Computed values

Calculations on a (0001) film of Fe2Co3 (about 8 Å thick ({111} on the underlying cubic axes)) with PBEsol+SOC yield a calculated VBM–CBM gap of 0.00 eV.

Calculations on a (010) slab of Ag2SnSSe2 (space group Cmc2_1, #36) (10.9 Å film) with DFT-LDA (remark: doubtful: it includes the strain energy of another functional's geometry) yield a specific surface energy of 0.34 J m-2.

With MN15-L, we obtain for Si replacing Ga (Si(Ga)) in BaZnGa (space group P-6m2, #187) (1 in 8) an average DOS within approximately ±0.4 eV of the Fermi level of 0.832 states/eV per atom.

Calculations on a neutral Cd vacancy (V(Cd)) (site 2 of 4) in Cd2HgTe3 (space group Cm, #8) (36-atom cell) with r²SCAN yield a mean outward displacement of first-shell atoms from the defect site of -0.227 Å and a maximum host-atom displacement of 0.277 Å.

With GGA-PBEsol, we obtain for Nb3MoAl4 (space group I4mm, #107) a calculated VBM–CBM gap of 0.00 eV.

In experiments on undoped SiSe2 (phase not stated), the band gap is 2.4 eV. With HSE06+D3(BJ), we obtain for Ir replacing Si (Ir(Si)) (site 2 of 2) in SiSe2 (space group P2_1/c, #14) (1 in 8) (remark: doubtful: this method may have relaxed the cell to another structure than the given one) a calculated largest gap near E_F of 0.733 eV and a calculated gap between the highest occupied and lowest unoccupied levels of 0.000 eV.

With HSE, we obtain for Ag replacing Pd (Ag(Pd)) in TiPdSi (space group Pnma, #62) (1 in 8) a calculated gap between the highest occupied and lowest unoccupied levels of 0.000 eV.

Calculations on the (10-11) surface of Co2Cu2Al (space group R-3m) (8.8 Å film) with HSEsol yield a calculated VBM–CBM gap of 0.00 eV.

With sX-LDA, we obtain for a (11-20) slab of BaPbF6 (space group R-3, #148) (7.4 Å film) a calculated E_g (direct) of 5.632 eV.

As measured, undoped PbHfO3 (perovskite, Pbam) has a band gap of 3.4 eV (optical measurement). With vdW-DF-cx, we obtain for Ag replacing Pb (Ag(Pb)) in PbHfO3 (space group R3c, #161) (1 in 6) a calculated largest gap near E_F of 2.780 eV and a calculated gap between the highest occupied and lowest unoccupied levels of 0.051 eV.

With HSE, we obtain for F substituting for O (site 1 of 2) in BaO2 (space group Cmce) (1 in 16) a calculated largest gap near E_F of 3.217 eV, a calculated gap between the highest occupied and lowest unoccupied levels of 1.166 eV, a total spin moment m_s of the cell of 1 μB and a highest spin moment of any atom of 0.428 μB.

Calculations on P replacing S (P(S)) (site 2 of 2) in MgCd2S3 (space group Immm, #71) (1 in 15) with PET-OMat-S (machine-learned potential) yield an energy of substitution of 2.22 eV.

With DFT-LDA, we obtain for Fr2Cs2CuBr3 (space group Cmmm, #65) a calculated VBM–CBM gap of 2.08 eV.

With SG4, we obtain for a (10-10) slab of WPt5 (space group R32, #155) (8.3 Å film) a work function Φ of 4.97 eV.

With r²SCAN, we obtain for Pt substituting for Rh in Y3RhSi3 (space group P-1) (1 in 4) an energy of substitution of -0.30 eV.

With PET-OMat-S (machine-learned potential), we obtain for YCo2AlC (space group Cmcm, #63) a Hill shear modulus of 70.15 GPa, an aggregate Young's modulus Y (VRH) of 180.1 GPa, a polycrystalline Poisson's ratio ν (Hill average) of 0.284, a longitudinal wave velocity of the polycrystalline aggregate of 6.274 km s⁻¹, a polycrystalline shear wave velocity of 3.446 km s⁻¹ and a θ_D^el of 476.6 K.

With HISS+SOC, we obtain for Tl2ZrBr6 (space group R-3, #148) a calculated E_g (direct) of 3.998 eV.

Calculations on vanadium replacing Zr in AlB2-type ZrB2 (1 in 8) with r²SCAN yield an average DOS within approximately ±0.4 eV of the Fermi level of 0.172 states/eV per atom.

With GGA-PBEsol, we obtain for a (10-10) slab of Y3PtAu2In3 (space group P-62m, #189) (19.9 Å film) a calculated VBM–CBM gap of 0.00 eV.

With r²SCAN+SOC, we obtain for a (100) slab of SrCa2Ga2 (space group I4/mmm, #139) (14.5 Å film) (remark: doubtful: it includes the strain energy of another functional's geometry) a specific surface energy of 0.55 J m-2.

Calculations on a (10-11) slab of RhPt (space group R-3m, #166) (9.4 Å film) with r²SCAN+SOC yield a calculated VBM–CBM gap of 0.00 eV.

With HSE, we obtain for a (110) slab of HoOH (space group F-43m, #216) (9.2 Å film) an electron affinity χ of 1.01 eV.

Calculations on the (100) surface of Zr3Se2 (space group I4/mmm) (7.3 Å film) with r²SCAN yield a specific surface energy of 1.64 J m-2.

Calculations on Cd replacing Al (Cd(Al)) in Nb2AlC MAX phase (space group P6_3/mmc, #194) (12.5% Cd) with HSE yield an average DOS within approximately ±0.4 eV of the Fermi level of 0.311 states/eV per atom.